DFT results

With hybrid DFT (HSE06), we obtain for monoclinic In$_5$GaAs$_2$Sb$_4$ (space group Pm, #6) a density of states within about 0.4 eV of the Fermi level of 0.415 states/eV per atom.
With hybrid DFT (HSE06), we obtain for a (100) slab of monoclinic SrCu$_3$Ge$_2$ (space group C2/m, #12) (slab thickness = 14.2 Å) a work function of 3.57 eV.
With WC, we obtain for A15 Nb$_3$Si (space group Pm$\bar{3}$n, #223) a density of states within about 0.4 eV of the Fermi level of 1.097 states/eV per atom.
With SCAN+rVV10, we obtain for a (100) slab of orthorhombic SrAu$_2$SiSe$_4$ (space group I222, #23) (slab thickness = 6.6 Å) a computed smallest direct gap of 2.624 eV.
With SCAN+rVV10, we obtain for cubic RaTe (space group Fm$\bar{3}$m, #225) a formation energy of -1.91 eV per atom.
Calculations on a (11$\bar{2}$0) slab of trigonal CaMg$_5$As$_4$ (space group P$\bar{3}$m1, #164) (slab thickness = 8.6 Å) with HISS yield a computed smallest direct gap of 1.797 eV.
With r2SCAN+rVV10, we obtain for the point defect Cu$_{Sn}$ (6-fold site) in monoclinic Sn$_3$O$_4$ (space group P2$_1$/c, #14) (1/12 substitution) (remark: doubtful: the moment doesn't fit the electron count, so bands are partly filled on this k-mesh) a net spin moment of the cell of 1.804 μB and a largest spin moment on one atom of 0.994 μB.
With GAM, we obtain for the (100) surface of ScCuB (space group Cmcm) (5.1 Å film) a work function of 3.93 eV.
With hybrid DFT (HSE06), we obtain for trigonal Nb$_3$Mn$_7$FeIn (space group P3m1, #156) a density of states within about 0.4 eV of the Fermi level of 0.722 states/eV per atom.
With hybrid DFT (HSE06), we obtain for a (100) slab of tetragonal Ta$_2$NbGa$_2$ (space group P4/mbm, #127) (slab thickness = 10.3 Å) a work function of 4.34 eV.
With MACE-MPA-0 (machine-learned potential), we obtain for cubic Ba$_2$LaRhO$_6$ (space group Fm$\bar{3}$m, #225) a volume of 16.2 Å³ per atom.
With OFR2, we obtain for the point defect Nb$_{V}$ in hexagonal ScV$_2$B$_6$ (space group P6/mmm, #191) (1/12 substitution) a density of states within about 0.4 eV of the Fermi level of 0.325 states/eV per atom.
With MACE-MPA-0 (machine-learned potential), we obtain for a (100) slab of tetragonal BaGaAl (space group P4/nmm, #129) (slab thickness = 11.1 Å) a surface energy of 0.52 J/m².
Calculations on the point defect Cu$_{Pd}$ in tetragonal Nb$_6$VPd (space group I4/mmm, #139) (1/4 substitution) with DFT (PBEsol) yield a density of states within about 0.4 eV of the Fermi level of 1.038 states/eV per atom.
With DFT (r2SCAN), we obtain for a (10$\bar{1}$0) slab of hexagonal MgYTl (space group P$\bar{6}$2m, #189) (slab thickness = 6.5 Å) a work function of 3.18 eV.
Calculations on orthorhombic Fe$_5$Ni$_6$Cu (space group Cmmm, #65) with DFT (PBEsol) yield a lattice constant a of 3.507 Å, a lattice constant b of 10.56 Å and a lattice constant c of 6.997 Å.
With DFT (r2SCAN), we obtain for a neutral As vacancy in Na4Au2AsSb (space group Amm2) (32-atom cell) a largest shift of a host atom of 0.171 Å.
With hybrid DFT (HSE06), we obtain for a (010) slab of orthorhombic MgZn$_2$SSe$_2$ (space group Imm2, #44) (slab thickness = 10.0 Å) a computed smallest direct gap of 3.068 eV.
With MVS, we obtain for a (100) slab of tetragonal MgLaPd$_2$Al (space group P4/nmm, #129) (slab thickness = 10.7 Å) a density of states within about 0.2 eV of the Fermi level of 0.564 states/eV per atom.
With DFT (r2SCAN), we obtain for trigonal ordered PbSn$_2$Se$_{2.5}$Te$_{0.5}$ (space group P3m1, #156) a computed widest gap near the Fermi level of 0.358 eV and a computed gap between filled and empty levels of 0.358 eV.
Calculations on the point defect Pb$_{Sc}$ in cubic ScF$_3$ (space group Pm$\bar{3}$m, #221) (1/8 substitution) with hybrid DFT (HSE06) yield a lattice constant a of 4.026 Å, a mean distance from the doped site to its 6 nearest neighbours of 2.197 Å and a change in volume per atom of -0.600 %.
Calculations on orthorhombic MnFe$_3$PtPd (space group Pmm2, #25) with DFT (r2SCAN) yield a volume of 13.7 Å³ per atom.
With hybrid DFT (HSE06), we obtain for triclinic NbVO$_5$ (space group P$\bar{1}$, #2) (remark: doubtful: it includes the strain energy of another functional's geometry) an energy of mixing from Nb2O5 and V2O5 in the C2/c structure of 11.79 meV/atom.
Calculations on the neutral point defect Va$_{Ta}$ (site 1 of 3) in monoclinic Ta$_4$Nb$_3$VC$_8$ (space group P2/m, #10) (32 atoms/cell) with SCAN+rVV10 yield a density of states within about 0.4 eV of the Fermi level of 0.354 states/eV per atom.
Calculations on a (110) slab of chalcopyrite In$_{0.5}$Ga$_{0.5}$Sb (slab thickness = 6.7 Å) with DFT (r2SCAN) yield an ionization energy of 4.83 eV.
With DFT (r2SCAN), we obtain for a (001) slab of monoclinic LaBrI$_2$ (space group P2$_1$/m, #11) (slab thickness = 7.5 Å) a computed smallest direct gap of 2.938 eV.
Calculations on Ta substituting for Sc in ScPt2Ag (space group I4/mmm) (1 in 8) with DFT (LDA) yield a density of states within about 0.4 eV of the Fermi level of 0.371 states/eV per atom.
Calculations on a (100) slab of tetragonal CaMgCu (space group P4/nmm, #129) (slab thickness = 4.2 Å) with DFT (r2SCAN) (remark: doubtful) yield a density of states within about 0.2 eV of the Fermi level of 0.499 states/eV per atom.
With DFT (r2SCAN), we obtain for hexagonal SrAuSn (space group P$\bar{6}$m2, #187) a volume of 27.3 Å³ per atom. Measurements on SrAuSn (Pnma) find a volume of 25.91 Å³/atom (diffraction).
Calculations on a 2D sheet of monoclinic VMoNbS$_6$ (space group Cm, #8) (layer count 1) with rVV10 yield a cleavage energy of 0.49 J/m².
With rev-vdW-DF2, we obtain for the point defect Ga$_{Zn}$ in orthorhombic BaSrZnAs$_2$ (space group Cmc2$_1$, #36) (1/6 substitution) a computed widest gap near the Fermi level of 0.253 eV and a computed gap between filled and empty levels of 0.000 eV.
With DSH+SOC, we obtain for Bi substituting for P in zinc-blende GaP (space group F-43m) (1 in 16) a computed widest gap near the Fermi level of 1.710 eV and a computed gap between filled and empty levels of 1.710 eV. In the lab, GaP (F-43m) shows a band gap of 2.3 eV (p-type).